When Ba2ZrTiO6 in Fm-3m (+3% uniaxial strain along [001], other dimensions held) is calculated with LDA, the mean nearest-neighbor separation is 2.165 angstrom, the d_min(Zr–first shell) is 2.084 angstrom and the first-shell Zr bond distance (max.) is 2.132 angstrom.
We ran MACE-MPA-0 (machine-learned potential) on Mg2PCl in No. 160 and found that its bulk modulus K is 31 GPa.
When PbCr3O7 in No. 11 is calculated with PBE+U, the a is 6.459 angstrom, the b lattice parameter is 3.800 angstrom, the unit-cell edge length c is 10.80 angstrom and the angle between the a and c axes of the conventional cell is 97.80 deg.
When LaYO3 in No. 156 (P = 2.5 GPa) is calculated with PET-MAD-S 1.6 (machine-learned potential), the atomic volume is 14.7 A^3/atom.
We ran GGA-PBEsol on orthorhombic Ba2LaCu3O7 (ε_biax = -1.6% in the (001) plane) and found that its first-shell O bond distance (max.) is 1.943 angstrom and its out-of-plane strain normal to (001) is 1.375 %.
When γ'-MoC in P63/mmc is calculated with GGA-PBE (remark: doubtful: it includes the strain energy of another functional's geometry), the formation energy from the elements is -0.09 eV per atom. As measured, MoC (phase not stated) has a formation enthalpy of -28.5 kJ/mol (298.15 K).
We ran GGA-PBE on ordered PtS0.5Se1.5 in No. 10 and found that its density of electronic states g(E) within roughly 0.4 eV on either side of the Fermi level is 0.228 states/eV per atom.
We ran HSE on ScGe2SbTe5 in P3m1 (at 2 GPa) (remark: doubtful: the step to a band edge, which was taken from another method's bands, may not hold here) and found that its computed energy gap is 0.50 eV.
When Sr2MnCoO6 in No. 225 is calculated with GGA-PBE, the density of electronic states g(E) within roughly 0.2 eV on either side of the Fermi level is 0.753 states/eV per atom, the spin polarization near EF is -15.34 % and the maximum local spin moment is 2.758 Bohr magnetons.
When Zn2Cd2Se3Te in No. 25 is calculated with HSE06@PBE, the computed smallest direct gap is 1.135 eV.
We ran GGA-PBE on 3C-SiC (ε_biax = +1% in the (111) plane) and found that its static εr is 10.5. As measured, unstrained SiC (3C, F-43m) has a static permittivity of 9.7 (300 K).
When Ga4TeSe2S in No. 156 (ε_biax = -3.6% in the (0001) plane) is calculated with LDA, the strain energy is 24.32 meV atom⁻¹ and the mean in-plane stress σ∥ (positive = tensile) is -4.805 GPa.
When Pb4SSe2Te in Pm is calculated with PET-OMat-S (machine-learned potential) (remark: doubtful: it relaxed to a cell whose proportions differ from the given one's by over 8%), the atomic volume is 37.4 A^3/atom.
When cubic perovskite SrZrO3 is calculated with rigid-ion Morse (force field), the bulk modulus K is 182 GPa. Measurements on SrZrO3 (Pnma) find a bulk modulus of 157 GPa (powder, quoted from McKnight et al. and Knight and Bull).
We ran GGA-PBE on IrPt2NiSi4 in No. 6 (ε_biax = +1.5% in the (100) plane) and found that its atomic volume is 14.7 A^3/atom.
When Ga2AlAs3 in Cm is calculated with PW91, the directional harmonic mean hole mass ⟨1/mh*⟩⁻¹ is 0.095 m_e.
We ran GGA-PBE on a two-dimensional crystal of TiSnS4 and found that its IP is 6.41 eV.
We ran GGA-PBE on GaInAsN in No. 160 and found that its crystal density is 5.728 g cm⁻³, its mean nearest-neighbor separation is 2.275 angstrom, its a is 3.727 angstrom, its unit-cell edge length c is 19.77 angstrom and its N-site bond length averaged over the 4 nearest neighbours is 2.199 angstrom.
We ran GGA-PBEsol on B20 MnSi (biaxially strained by -2.4% in the (001) plane, cell otherwise fixed) (remark: doubtful) and found that its strain energy is 23.72 meV atom⁻¹.
We ran r²SCAN on CuRh2Se4 in No. 227 (P = 15 GPa) and found that its atomic volume is 17.5 A^3/atom.
We ran MACE-MPA-0 (machine-learned potential) on Ba3GeSe4 in No. 221 and found that its bulk modulus K is 43 GPa.
We ran SevenNet-0 (machine-learned potential) on RuNi3Ge4 in No. 6 (remark: doubtful: it relaxed to a cell whose proportions differ from the given one's by over 8%) and found that its G_VRH is 24.76 GPa, its Young's modulus E in the Hill approximation is 69.97 GPa, its Poisson's ratio from the Hill-averaged bulk and shear moduli is 0.413, its longitudinal wave velocity of the polycrystalline aggregate is 4.464 km/s, its polycrystalline shear wave velocity is 1.719 km/s and its elastic-constant Debye temperature TD is 240.5 K.
We ran PBE+D3(BJ) on In3GaTeSe3 in No. 156 (ε_biax = -1.2% in the (0001) plane) and found that its atomic volume is 28.9 A^3/atom.
When CsTlTiBr6 in No. 156 is calculated with GGA-PBE (remark: doubtful), the conduction-band effective mass is 2.45 m_e.
We ran optB88-vdW on delta′-NbN in No. 194 (uniaxial strain ε = +1% along [0001]) (remark: without LO-TO splitting) and found that its highest optical phonon frequency at Γ is 663 cm-1.
When MnNi2Sb in No. 194 is calculated with WC, the magnetization M is 1.03 Bohr magnetons per atom. As measured, MnNi2Sb (Fm-3m) has a saturation moment per atom of 0.8175 μB (low-temperature magnetization).
When AgBiO2 in R-3m is calculated with HSE, the computed smallest direct gap is 3.079 eV.
When Cu2FeO3 in No. 7 is calculated with PBE+U, the atomic volume is 10.9 A^3/atom.
When Li8MgMn3Ir4 in P-42m is calculated with GGA-PBE, the maximum local spin moment is 3.310 Bohr magnetons.
When HfO2 in No. 12 (ε_biax = -0.8% in the (100) plane) is calculated with r²SCAN, the first-shell O bond distance (max.) is 2.212 angstrom and the out-of-plane strain normal to (100) is 0.820 %.
When Zr2SnTiO8 in I-42m is calculated with rigid-ion Morse (force field), the atomic volume is 11.1 A^3/atom.
When VWGe2Si2 in P4/mmm (-2% biaxial strain in the (001) plane) is calculated with r²SCAN, the a is 3.168 angstrom, the unit-cell edge length c is 8.034 angstrom, the crystal density is 8.983 g cm⁻³, the mean nearest-neighbor separation is 2.557 angstrom, the d_min(Ge–first shell) is 2.615 angstrom and the first-shell Ge bond distance (max.) is 2.804 angstrom.